At the SevenNet-l3i5 (machine-learned potential) level, SrRhNiSb2 in P4/nmm, no. 129 shows a C44 of 23.84 GPa, a Poisson's ratio (Hill) of 0.373, a polycrystalline longitudinal elastic wave velocity v_l of 3.948 km s⁻¹, a polycrystalline shear wave velocity of 1.778 km s⁻¹ and a Debye temperature Θ_D from the average sound velocity of 213.9 K.
In experiments on GaAs (F-43m), the Poisson's ratio is 0.25, the Knoop hardness is 7.35 GPa (Knoop microindentation), the transverse speed of sound is 3.35 km/s (300 K) and the Debye temperature is 344 K (0 K). In experiments on GaAs (cubic, F-43m), the longitudinal speed of sound is 5.2 km/s. According to PBEsol, 2H-GaAs has a C44 of 34.57 GPa, a Poisson's ratio (Hill) of 0.245, an empirical-model Hv of 6.460 GPa, a polycrystalline longitudinal elastic wave velocity v_l of 4.892 km s⁻¹, a polycrystalline shear wave velocity of 2.841 km s⁻¹ and a Debye temperature Θ_D from the average sound velocity of 331.7 K.
At the PET-MAD-S 1.6 (machine-learned potential) level, BaGa3Si in I4mm, no. 107 shows a C44 of 42.83 GPa and a Poisson's ratio (Hill) of 0.281.
At the PET-OMAD-S (machine-learned potential) level, SrPt3C in P4mm, no. 99 shows a C44 of 46.93 GPa, a highest Γ-point phonon frequency of the simulation cell of 595.4 cm-1, a Poisson's ratio (Hill) of 0.338, a polycrystalline longitudinal elastic wave velocity v_l of 4.146 km s⁻¹, a polycrystalline shear wave velocity of 2.051 km s⁻¹ and a Debye temperature Θ_D from the average sound velocity of 273.0 K.
According to PBEsol, Sr6Sn2O in P-3m1, no. 164 has a C44 of 10.19 GPa, a highest Γ-point phonon frequency of the simulation cell of 259.9 cm-1, a Poisson's ratio (Hill) of 0.255, a polycrystalline longitudinal elastic wave velocity v_l of 3.473 km s⁻¹, a polycrystalline shear wave velocity of 1.991 km s⁻¹ and a Debye temperature Θ_D from the average sound velocity of 209.9 K.
According to Stillinger-Weber (force field), Cd4SSeTe2 in I-4 has a C44 of 29.49 GPa, a highest Γ-point phonon frequency of the simulation cell of 339.7 cm-1, a Poisson's ratio (Hill) of 0.274, a polycrystalline longitudinal elastic wave velocity v_l of 3.829 km s⁻¹, a polycrystalline shear wave velocity of 2.136 km s⁻¹ and a Debye temperature Θ_D from the average sound velocity of 228.2 K.
At the PBEsol level, GeSe2 in I-42d shows a C44 of 21.71 GPa, a Poisson's ratio (Hill) of 0.247, a polycrystalline longitudinal elastic wave velocity v_l of 2.652 km s⁻¹, a polycrystalline shear wave velocity of 1.537 km s⁻¹ and a Debye temperature Θ_D from the average sound velocity of 170.0 K.
When CdS (P63mc) is measured, the C44 is 15.3 GPa (greenockite, single crystal, 298 K, constant electric field), the Poisson's ratio is 0.364 (isotropic average of measured elastic constants), the longitudinal speed of sound is 4500 m/s (hexagonal, point group 6mm, single crystal, extensional mode), the transverse speed of sound is 1800 m/s (hexagonal, class 6mm, piezoelectrically stiffened shear mode v4D) and the Debye temperature is 219 K. According to Stillinger-Weber (force field), wurtzite CdS has a C44 of 39.02 GPa, a Poisson's ratio (Hill) of 0.222, a polycrystalline longitudinal elastic wave velocity v_l of 4.915 km s⁻¹, a polycrystalline shear wave velocity of 2.939 km s⁻¹ and a Debye temperature Θ_D from the average sound velocity of 331.9 K.
According to EAM (force field), MoNi3Pd4 in P-4m2, no. 115 has a C44 of 73.19 GPa, a highest Γ-point phonon frequency of the simulation cell of 233.2 cm-1, a Poisson's ratio (Hill) of 0.392, a polycrystalline longitudinal elastic wave velocity v_l of 4.419 km s⁻¹, a polycrystalline shear wave velocity of 1.861 km s⁻¹ and a Debye temperature Θ_D from the average sound velocity of 260.7 K.
According to MACE-MPA-0 (machine-learned potential), Fe4MnCoPt4Ni2 in P4mm (1 + 1 superlattice) has a C44 of 117.7 GPa, a Poisson's ratio (Hill) of 0.306, a polycrystalline longitudinal elastic wave velocity v_l of 5.029 km s⁻¹, a polycrystalline shear wave velocity of 2.657 km s⁻¹ and a Debye temperature Θ_D from the average sound velocity of 372.5 K.
According to PET-MAD-S 1.6 (machine-learned potential), HfBiSb in P4/nmm, no. 129 (1 + 1 superlattice) has a C44 of 23.28 GPa, a highest Γ-point phonon frequency of the simulation cell of 159.0 cm-1, a Poisson's ratio (Hill) of 0.327, a polycrystalline longitudinal elastic wave velocity v_l of 3.431 km s⁻¹, a polycrystalline shear wave velocity of 1.738 km s⁻¹ and a Debye temperature Θ_D from the average sound velocity of 195.6 K.
At the PET-OMat-S (machine-learned potential) level, Fe4MnCoPt2 in P-6m2, no. 187 (1 + 1 superlattice) shows a C44 of 37.90 GPa, a Poisson's ratio (Hill) of 0.377, a polycrystalline longitudinal elastic wave velocity v_l of 4.958 km s⁻¹, a polycrystalline shear wave velocity of 2.203 km s⁻¹ and a Debye temperature Θ_D from the average sound velocity of 316.7 K.
At the MACE-MPA-0 (machine-learned potential) level, RhAl4 in I4/m, no. 87 shows a C44 of 24.21 GPa, a highest Γ-point phonon frequency of the simulation cell of 332.5 cm-1, a Poisson's ratio (Hill) of 0.380, a polycrystalline longitudinal elastic wave velocity v_l of 6.076 km s⁻¹, a polycrystalline shear wave velocity of 2.678 km s⁻¹ and a Debye temperature Θ_D from the average sound velocity of 365.9 K.
According to PET-MAD-S 1.6 (machine-learned potential), BaPdAgSb2 in P4/nmm, no. 129 has a C44 of 31.46 GPa, a Poisson's ratio (Hill) of 0.318, a polycrystalline longitudinal elastic wave velocity v_l of 3.592 km s⁻¹, a polycrystalline shear wave velocity of 1.854 km s⁻¹ and a Debye temperature Θ_D from the average sound velocity of 209.6 K.
According to PET-OMat-S (machine-learned potential), WMoRuRh in P4/mmm, no. 123 (2 + 2 superlattice) has a C44 of 161.5 GPa, a Poisson's ratio (Hill) of 0.297, a polycrystalline longitudinal elastic wave velocity v_l of 5.703 km s⁻¹, a polycrystalline shear wave velocity of 3.063 km s⁻¹ and a Debye temperature Θ_D from the average sound velocity of 413.9 K.
According to EAM (force field), Mo2CoPt in I4/mmm has a C44 of 82.97 GPa, a highest Γ-point phonon frequency of the simulation cell of 215.2 cm-1 and a Poisson's ratio (Hill) of 0.387.